1T-TaS₂ was studied in r2SCAN+D3(BJ), where its mean atomic volume equals 19 A^3/atom. Experimentally, TaS2 (Fmm2) has a volume of 35.06 Å³/atom (diffraction).
CaLaAgSeTe₂ in Cmcm (fixed SrLaAgSeTe₂ cell) was studied in GGA-PBEsol (remark: without LO-TO splitting), where its highest optical phonon frequency at Γ equals 153 cm⁻¹.
Within DFT-LDA, W3N in P6322 is found to have a D(E) averaged from about 0.2 eV below to about 0.2 eV above EF of 0.532 states/eV per atom.
Within LAK, cubic perovskite BaMoO₃ in Pm3̄m (-1% uniaxial deformation along [001]) is found to have a D(E) averaged from about 0.2 eV below to about 0.2 eV above EF of 0.419 states/eV per atom, a strain-induced change in total energy of -0.268 meV/atom and a tension-positive uniaxial stress of -1.378 GPa.
Within GGA-PBEsol, Ti₂Mo₂Pt in I4/mmm is found to have a product of resistivity and electron mean free path in the ab plane of 10.19 10⁻¹⁶ Ω m², a ν (Hill average) of 0.318, a polycrystalline longitudinal sound velocity of 5.702 km/s, a vt (polycrystal) of 2.949 km/s and a Debye temperature (elastic) of 396.1 K.
LiNbRhTl in F4̄3m was studied in mBJ, where its electron band mass equals 0.31 m0.
Ag3BiSe4 in P-43m was studied in AM05, where its mean atomic volume equals 28 A^3/atom.
Within r2SCAN+D3(BJ), SO₃ in P2₁/c (strained +1.5% in shear between [001] and [010]) is found to have a mean NN distance of 1.463 Å, a d_min(O–first shell) of 1.407 Å and a longest O–neighbour distance in the first coordination sphere of 1.631 Å.